DFT results

barium bismuth aluminum sulfide (BaBiAlS4) (No. 14), compare: mixture | RPBE against the same mixture | energy above the competing-phase mixture (RPBE) 26 meV/atom
Ba1 Fe1 I1 O1 S1 (No. 12) | r2SCAN | maximum local magnetic moment 3.24 μ_B | magnetization 0.00 T | energy by which FM order is favored over the best competing order -497 meV per magnetic atom
cerium rhodium germanide (CeRhGe3) (No. 107) | r2SCAN | atomic volume 19.5 A^3/atom
sodium thallium rhodium fluoride (NaTl2RhF6) (No. 225) | PBE | crystallographic density Dx 6.61 g/cm3 | energy above the convex hull of competing phases -81 meV/atom | E_coh 3.73 eV atom⁻¹ [experimental value: density = 7 g/cm³ (elpasolite, powder)]
rubidium zinc antimonide (RbZn2Sb2) (No. 139) | PBEsol with the coupling to phonons | Sommerfeld constant γ 3.45 mJ/(mol K²)
Gd4Sb3 (I-43d) | r2SCAN | atomic volume 28.8 A^3/atom
Ti-Be-Al compound Ti3Be3Al (No. 63) | PBE | crystallographic density Dx 3.49 g/cm3 | energy above the convex hull of competing phases 120 meV/atom | E_coh 4.49 eV atom⁻¹ | density of states at the Fermi energy 1.04 per eV per atom
cobalt iron technetium oxide (CoFe2TcO6) (No. 155) | r2SCAN+U | formation energy -1.62 eV atom⁻¹
nickel cobalt iron oxide (NiCoFeO4) (No. 74) | r2SCAN+U | crystallographic density Dx 5.50 g/cm3 | energy above the convex hull of competing phases 41 meV/atom
lutetium hafnium niobium oxide (LuHfNbO6) (No. 15) | r2SCANh | formation energy -3.55 eV atom⁻¹
chromium nickel arsenide (CrNiAs) (No. 216) | r2SCAN | formation energy -0.18 eV atom⁻¹
YAH (YAlO3) | HSE06 | theoretical Eg 5.35 eV
F4 O2 P2 (No. 8) | r2SCAN+D4 | crystallographic density Dx 2.32 g/cm3 | energy above the convex hull of competing phases 49 meV/atom
Br1 Co1 O4 Re1 (No. 186) | HSE06 | Eg^HSE06 3.04 eV
beryllium chloride (BeCl2) (No. 217) | r2SCAN | atomic volume 73.7 A^3/atom [experimental value: BeCl2 (Ibam): volume = 22.58 Å³/atom (diffraction)]
CaMnTc2O6 (R3), transition: Curie | r2SCAN linear response | TC^MFA (linear response) 745 K | Curie-Weiss temperature from linear response -491 K | width of the magnon spectrum calculated by linear response 204 meV
Fe1 I1 S1 (No. 24) | r2SCAN | formation energy -0.36 eV atom⁻¹
Ba2 H1 Sb1 (No. 129) | r2SCAN+rVV10 | atomic volume 31.7 A^3/atom
SrHgO2 (P63/mcm) | r2SCAN | crystallographic density Dx 7.19 g/cm3 | energy above the convex hull of competing phases 127 meV/atom | E_coh 3.71 eV atom⁻¹
Cs-Mg-In-Sn compound Cs3MgInSn3 (No. 31) | PBE | formation energy -0.25 eV atom⁻¹
cobalt iron oxide (Co3FeO6) (No. 146) | PBE | net magnetization 0.10 μB/atom
Ba3 F4 I4 Sr1 (No. 99) | r2SCAN | net magnetization 0.00 μB/atom
ScTcSi (Pnma) | r2SCAN | formation energy -0.78 eV atom⁻¹
CoFeAlO4 (Imma) | PBE | maximum local magnetic moment 3.68 μ_B | magnetization 0.00 T | magnitude of the spin polarisation of the Fermi-level density of states 0.0 % | energy by which FM order is favored over the best competing order -6 meV per magnetic atom [experimental value: CoFeAlO4 (spinel, Fd-3m): saturation moment per atom = 0.133 μB (0 K)]
Ba-Bi compound Ba2Bi3 (No. 71) | PBE | formation energy -0.79 eV atom⁻¹
Eu(OH)3 (Pmn21) | r2SCAN+rVV10 | maximum local magnetic moment 5.95 μ_B | magnetization 0.00 T | energy by which FM order is favored over the best competing order -2 meV per magnetic atom
cesium barium chloride (Cs2BaCl4) (No. 122) | PBE | theoretical smallest valence-to-conduction band separation at the same k-point 4.95 eV
Ti-Mn-Au compound TiMnAu (No. 129) | r2SCAN | formation energy -0.34 eV atom⁻¹
Ba2RuO6 (Fm-3m) | PBE | formation energy -1.66 eV atom⁻¹
Nb-Ni-Al compound Nb3Ni8Al5 (No. 221) | PBE | atomic volume 13.2 A^3/atom
YScSe3 (Pnma) | r2SCAN+rVV10 | atomic volume 22.5 A^3/atom
cesium lead rhenium oxide (CsPb2ReO6) (No. 11) | r2SCAN | atomic volume 22.6 A^3/atom